Calculated properties

formula & symmetry & case & measured & method & remark & volume [Å³/atom] \\
\hline
TiSnS4 & Imma & +1.5% biaxial strain in the (100) plane & - & PBE & - & 23.0 \\
TiAgAl$_2$ & P4/mmm & pressurized to 3 GPa & - & PBE & - & 15.8 \\
Ti$_2$TaMoSi$_4$ & Pmm2 & +1.5% equibiaxial strain in (001) & - & PET-OMAD-S (machine-learned potential) & - & 14.9 \\
Si$_3$GeSn$_2$ & I$\bar{4}$m2 & pressurized to 3 GPa & - & SevenNet-l3i5 (machine-learned potential) & - & 24.5 \\
thortveitite-type Mg$_2$As$_2$O$_7$ & - & +1% equibiaxial strain in (001) & unstrained Mg2As2O7 (C2/m): volume 11.77 Å³/atom (diffraction) & SevenNet-0 (machine-learned potential) & - & 12.4 \\
Mg$_2$SnS$_3$ & Immm & - & - & MACE-MPA-0+D3(BJ) (machine-learned potential) & - & 19.7 \\
chalcopyrite AgInS2 & I-42d & -3% biaxial strain in the (110) plane & unstrained AgInS2 (I-42d): volume 24.16 Å³/atom (diffraction) & optB88-vdW & - & 24.6 \\
AlB2-type MgB$_2$ & P6/mmm & uniaxial strain ∥ [1$\bar{1}$00]: +1.5% & unstrained MgB2 (P6/mmm): volume 9.68 Å³/atom (diffraction) & PET-OMAD-S (machine-learned potential) & - & 9.6 \\
γ-Fe & - & - & volume 11.89 Å³/atom (diffraction) & PET-OMat-S (machine-learned potential) & not the ground state & 10.3 \\
MnCoNiGe & F-43m & - & - & PBE & - & 12.1 \\
Ca$_3$Zr$_3$Sn$_2$C$_2$ & P$\bar{4}$m2 & +1% equibiaxial strain in (100) & - & PBE & - & 21.8 \\
WMoTe$_4$ & Cm & pressurized to 1 GPa & - & PBE+D3(BJ) & - & 23.9 \\
NiAgAl$_3$ & P3m1 & - & - & EAM (force field) & doubtful: it relaxed to a cell whose proportions differ from the given one's by over 8% & 17.4 \\
PdTe$_2$ & P$\bar{3}$m1 & - & volume 23.90 Å³/atom (113 K, diffraction) & rev-vdW-DF2 & - & 24.7 \\
TiRuCN & R3m & - & - & PET-OMAD-S (machine-learned potential) & - & 9.8 \\
V$_3$Mn$_3$Sn$_2$ & Amm2 & -0.8% equibiaxial strain in (001) & - & SevenNet-l3i5 (machine-learned potential) & - & 14.4 \\
Pb$_3$GeSe$_4$ & P4/mmm & - & - & PBEsol & - & 26.7 \\
Zr4InAlC2 & P-6m2 & - & - & PBE & - & 18.0 \\
Sn2Ge3 & R-3m & +1.6% biaxial strain in the (0001) plane & - & PBE & - & 29.5 \\
Cs$_2$Pb$_2$F$_3$I$_3$ & Pmm2 & - & - & PET-MAD-S 1.6 (machine-learned potential) & - & 40.3 \\
In5Sn & R32 & +1% biaxial strain in the (0001) plane & - & PBE+SOC & - & 28.0 \\
RbCdBr3 & Pm-3m & - & - & r2SCAN & - & 33.5 \\
BiCuSeO & P4/nmm & at 4 GPa & - & LDA & - & 16.1 \\
InAlO$_3$ & R3c & - & - & MACE-MPA-0 (machine-learned potential) & - & 10.6 \\
RuAl$_2$ & I4/mmm & pressurized to 5 GPa & - & PET-OMat-S (machine-learned potential) & - & 13.6 \\
TaNbC$_2$ & R$\bar{3}$m & -1.5% equibiaxial strain in (0001) & - & r2SCAN+D3(BJ) & - & 10.9 \\
Ge$_4$Se$_3$Te & Pm & -2% equibiaxial strain in (001) & - & rev-vdW-DF2 & - & 23.9 \\
cubic perovskite BaSnO$_3$ & - & - & volume 13.87 Å³/atom (diffraction) & PBE & - & 14.7 \\
FeCoNi$_6$ & P4/mmm & - & - & PBEsol & - & 10.5 \\
Ba$_2$YInTe$_5$ & Cmc2$_1$ & - & volume 35.49 Å³/atom (153 K, diffraction) & r2SCAN & - & 37.2 \\
rock-salt ScN & Fm-3m & - & volume 10.94 Å³/atom (diffraction) & MACE-MPA-0 (machine-learned potential) & - & 11.5 \\
AgO$_2$ & Cmcm & - & - & PBE+D3(BJ) & - & 12.0 \\